Calculations on rhombohedral LaFeO₃ [R-3c, No. 167] with HSE06 (remark: doubtful: it includes the strain energy of another functional's geometry) yield an enthalpy of formation of -2.68 eV atom⁻¹. Measurements on LaFeO3 (Pnma) find a formation enthalpy of -1374 kJ/mol (298 K).

With r²SCAN, we obtain for Cu₂HgPbSSe₃ [Cm, No. 8] (constrained to the Cu₂HgGeSSe₃ lattice) (remark: without LO-TO splitting) a highest phonon wavenumber at q = 0 (without LO–TO splitting) of 328 cm⁻¹.

Calculations on ZrZnAg₂ [I-4m2, No. 119] with r2SCAN-L yield a volume per atom of 17.8 Å³ per atom.

Calculations on LuH₂O₂Cl [P2₁/m, No. 11] with MACE-MPA-0 (machine-learned potential) (remark: without LO-TO splitting) yield a highest phonon wavenumber at q = 0 (without LO–TO splitting) of 3516 cm⁻¹.

With r²SCAN, we obtain for Rb₂AuCuTe₂ [C2/m, No. 12] (remark: without LO-TO splitting) a highest phonon wavenumber at q = 0 (without LO–TO splitting) of 266 cm⁻¹.

Calculations on BaVNiP₂ [I-4m2, No. 119] with GGA-PBEsol (remark: without LO-TO splitting) yield a highest phonon wavenumber at q = 0 (without LO–TO splitting) of 419 cm⁻¹.

Calculations on SiSH₂ [Cm, No. 8] with LDA yield a volume per atom of 15.6 Å³ per atom.

Calculations on In₃GaAsPSb₂ [Cm, No. 8] with SG4 yield a volume per atom of 28.9 Å³ per atom.

Calculations on MgZn₅CdO₇ [Cm, No. 8] with HSE06 yield a lowest ω_opt(Γ) (< 0 if imaginary) of 52.44 cm⁻¹.

Calculations on ordered MgS₀.₅Se₀.₅ [P-4m2, No. 115] (biaxially strained by +1.5% in the (100) plane, cell otherwise fixed) with r²SCAN yield an E_strained − E_unstrained of 4.119 meV atom⁻¹ and a mean in-plane stress σ∥ (positive = tensile) of 1.807 GPa.

With r2SCAN+D3(BJ), we obtain for Sn₃S₅Se [P3m1, No. 156] a lowest ω_opt(Γ) (< 0 if imaginary) of -104.8 cm⁻¹.

With GGA-PBEsol, we obtain for LaYCu₄ [F-43m, No. 216] (constrained to the LaYRu₄ lattice) a DOS within ~0.2 eV of EF of 1.039 states/eV per atom, an unscreened plasma energy averaged over polarisation directions of 3.893 eV and an orientationally averaged ρλ figure of merit of 9.879 10⁻¹⁶ Ω m².

Calculations on CaMgScIn [F-43m, No. 216] with HSE06 yield a volume per atom of 25.4 Å³ per atom.

Calculations on C₃IN [P2₁/m, No. 11] (under 6 GPa pressure) with r2SCAN+D3(BJ) (remark: without LO-TO splitting) yield a highest phonon wavenumber at q = 0 (without LO–TO splitting) of 2301 cm⁻¹.

Calculations on Nb₂WVC₄ [Cm, No. 8] with r2SCAN+SOC yield a volume per atom of 10.7 Å³ per atom.

Calculations on ordered AlAs₀.₈Sb₀.₂ [I-4, No. 82] (-0.8% uniaxial strain parallel to [001]) with PET-MAD-S 1.6 (machine-learned potential) yield a mean phonon thermal conductivity κph at a temperature of 300 K of 39.95 W/mK, a κ_lat ⊥ c at 300 K of 40.67 W/mK, a c-axis component of the lattice thermal conductivity tensor at 300 K of 38.52 W/mK and an isotropic average of the lattice thermal conductivity tensor at 300 K in the absence of isotopic disorder of 40.43 W/mK.

Calculations on MgZrIn₆ [P4/mmm, No. 123] with HSE06 (remark: doubtful: it includes the strain energy of another functional's geometry) yield an enthalpy of formation of -0.14 eV atom⁻¹.

With GGA-PBEsol, we obtain for MgPt₃S₈ [R-3m, No. 166] a DOS within ~0.4 eV of EF of 0.415 states/eV per atom.

Calculations on Nb₈In [Fmmm, No. 69] with rev-vdW-DF2 yield a DOS within ~0.2 eV of EF of 0.977 states/eV per atom.

Calculations on CsRbCa₂Sb₂ [P4mm, No. 99] with GGA-PBEsol (remark: doubtful) yield a directional harmonic mean hole mass ⟨1/mh*⟩⁻¹ of 0.941 m_e.

Calculations on Sn₄HfS₄Se₆ [P3m1, No. 156] with r2SCAN+D3(BJ) (remark: without LO-TO splitting) yield a highest phonon wavenumber at q = 0 (without LO–TO splitting) of 332 cm⁻¹.

With GGA-PBEsol, we obtain for Ti₃RePt₂ [P4/mmm, No. 123] (remark: without LO-TO splitting) a highest phonon wavenumber at q = 0 (without LO–TO splitting) of 309 cm⁻¹.

With GFN1-xTB (tight binding), we obtain for Si₇C [P-4m2, No. 115] (biaxially strained by +1% in the (001) plane, cell otherwise fixed) an E_strained − E_unstrained of 2.737 meV atom⁻¹ and a mean in-plane stress σ∥ (positive = tensile) of 2.342 GPa.

Calculations on Li3Ga3SSe5 [Cm] with r2SCAN+D3(BJ) yield a volume per atom of 22.1 Å³ per atom.